Within HSE06 hybrid DFT, VTi3C4 (vanadium titanium carbide) [Cmmm, No. 65] is found to have an average volume per atom of 9.6 Å³ per atom.
Cd4S3O [Cm] was studied in PET-OMAD-S (machine-learned potential), where its average volume per atom equals 22.3 Å³ per atom.
ordered GeS0.8Te0.2 [R-3m, No. 166] was studied in PET-OMat-S (machine-learned potential), where its average volume per atom equals 21.4 Å³ per atom.
Within MACE-MPA-0+D3(BJ) (machine-learned potential), alpha-BaZrP2O8 [C2/m, No. 12] is found to have an average volume per atom of 15.3 Å³ per atom.
Ge2Si [I4_1/amd, No. 141] (+2% biaxial strain in the (110) plane) was studied in PET-MAD-S 1.6 (machine-learned potential), where its average volume per atom equals 22.3 Å³ per atom.
In the lab, K2PtS2 (Immm) shows a volume of 23.82 Å³/atom (diffraction). K2PtS2 (potassium platinum sulfide) [Immm, No. 71] was studied in r2SCAN meta-GGA, where its average volume per atom equals 24.2 Å³ per atom.
TaRu4Al3 [P4/mmm] was studied in PET-OMat-S (machine-learned potential), where its average volume per atom equals 14.2 Å³ per atom.
When unstrained Cs3Bi2Br9 (P-3m1) is measured, the volume is 38.79 Å³/atom (diffraction). Cs3Bi2Br9 perovskite (-3% biaxial strain in the (0001) plane) was studied in GGA-PBEsol, where its average volume per atom equals 36.6 Å³ per atom.